[PBEsol] MoCrC2 [No. 194], biaxial ε_∥ = -2%, (0001) plane: cell volume per atom = 8.9 Å³ per atom
[PET-OMAD-S (machine-learned potential)] WSnO4 [No. 123], biaxial ε_∥ = +1.2%, (110) plane: cell volume per atom = 10.7 Å³ per atom [experimental value: unstrained WSnO4 (Pnna): volume = 13.65 Å³/atom (diffraction)]
[PBEsol] Cd3SnS2Te2 [No. 123], at a pressure of 0.5 GPa: cell volume per atom = 24.4 Å³ per atom
[SevenNet-l3i5+D3(BJ) (machine-learned potential)] SnSiO4 [No. 4], biaxial ε_∥ = +0.5%, (010) plane: cell volume per atom = 14.4 Å³ per atom
[PET-OMAD-S (machine-learned potential)] Ge2Sb2STe4 [No. 8]: cell volume per atom = 28.5 Å³ per atom
[PBE] Ba2TiSnO6 [P4/mmm], +2.4% uniaxial strain along [001]: cell volume per atom = 14.0 Å³ per atom
[PBEsol] TaVSe5 [No. 6]: cell volume per atom = 27.7 Å³ per atom
[PET-OMat-S (machine-learned potential)] ZrSi7C8 [P3m1]: cell volume per atom = 11.2 Å³ per atom
[r2SCAN] K4ZnPAs [No. 160]: cell volume per atom = 35.3 Å³ per atom
[PBEsol] Mg3Zn5O8 [No. 156]: cell volume per atom = 11.9 Å³ per atom
[MACE-MPA-0 (machine-learned potential)] Lu2Sc2Si3 [No. 187], at a pressure of 6 GPa: cell volume per atom = 23.5 Å³ per atom
[PBE] GaAlSe3 [No. 12], at a pressure of 2 GPa: cell volume per atom = 22.3 Å³ per atom
[PBE] ZrHfO4 [P-4m2], at 6 GPa: cell volume per atom = 11.0 Å³ per atom
[SevenNet-l3i5 (machine-learned potential)] B1 InSb: cell volume per atom = 29.0 Å³ per atom [experimental value: InSb (F-43m): volume = 34.12 Å³/atom (diffraction)]
[PBEsol] Nb3WO8 [Cmmm], +1.5% biaxial strain in the (100) plane: cell volume per atom = 11.8 Å³ per atom
[PBE] WSO6 [No. 99]: cell volume per atom = 12.7 Å³ per atom
[AM05] KLaNBr [No. 160]: cell volume per atom = 25.3 Å³ per atom
[PBE+U] Na3AgFeO3 [No. 9]: cell volume per atom = 16.1 Å³ per atom
[PBEsol] Mn2Pd [No. 164] (remark: doubtful): cell volume per atom = 11.8 Å³ per atom
[PBE] Li2TaNbO6 [R3], -1% biaxial strain in the (0001) plane: cell volume per atom = 10.7 Å³ per atom
[PET-OMat-S+D3(BJ) (machine-learned potential)] HfTiO4 [No. 4], biaxial ε_∥ = -2.25%, (001) plane: cell volume per atom = 10.3 Å³ per atom
[SevenNet-0 (machine-learned potential)] InGaNAs [No. 24]: cell volume per atom = 19.6 Å³ per atom
[PET-MAD-S 1.6+D3(BJ) (machine-learned potential)] chalcopyrite AgGaSe2 [I-42d], +3% biaxial strain in the (001) plane: cell volume per atom = 24.6 Å³ per atom [experimental value: unstrained AgGaSe2 (I-42d): volume = 24.42 Å³/atom (diffraction)]
[CHGNet 0.3.0 (machine-learned potential)] CdZnW2O8 [No. 3], uniaxial strain ε = +1% along [010]: cell volume per atom = 12.5 Å³ per atom
[PET-MAD-S 1.6 (machine-learned potential)] Ba2BiTaO6 [No. 25] (remark: doubtful: it relaxed to a cell whose proportions differ from the given one's by over 8%): cell volume per atom = 17.6 Å³ per atom
[PBEsol] YSc4N5 [No. 87]: cell volume per atom = 11.8 Å³ per atom
[GFN1-xTB (tight binding)] HfTi2V3N6 [No. 12], uniaxial strain ε = +2% along [001] (remark: doubtful: it relaxed to a cell whose proportions differ from the given one's by over 8%): cell volume per atom = 8.6 Å³ per atom
[PBEsol] Mg3Cd [Pm-3m], +0.8% uniaxial strain along [001]: cell volume per atom = 21.4 Å³ per atom
[PBEsol] ZrVSe4 [Pc], -3.6% biaxial strain in the (001) plane: cell volume per atom = 20.4 Å³ per atom
[GFN1-xTB (tight binding)] GeSi3 [C2/m], at 3 GPa: cell volume per atom = 21.8 Å³ per atom
[PET-OMat-S (machine-learned potential)] Li5TiP3 [No. 15]: cell volume per atom = 16.6 Å³ per atom
[PBE] Al4Te2SeS [No. 6]: cell volume per atom = 29.1 Å³ per atom